crystal & space group & case & method & result & measured \\
\hline
ScGe$_{2}$ & Cmcm & (001) biaxial strain, ε = +1% & HSE12s & calculated band gap 0.00 eV & unstrained ScGe2 (Cmcm): band gap = 0 eV (a metal, no gap) \\
Ag$_{2}$Al$_{2}$Se$_{2}$TeS & P1 & - & DFT-r2SCAN & static permittivity 8.8 & - \\
TaMo$_{4}$CN$_{4}$ & P3m1 & - & DFT-PBEsol & density of states within about 0.2 eV of the Fermi level 0.381 states/eV per atom; shear modulus (Hill average) 215.6 GPa; Young's modulus (Hill average) 542.4 GPa; elastic constant C11 670.3 GPa; elastic constant C12 181.7 GPa; elastic constant C13 217.5 GPa & - \\
VTaC & P21/m & - & vdW-DF2 & volume 13.2 Å³ per atom & - \\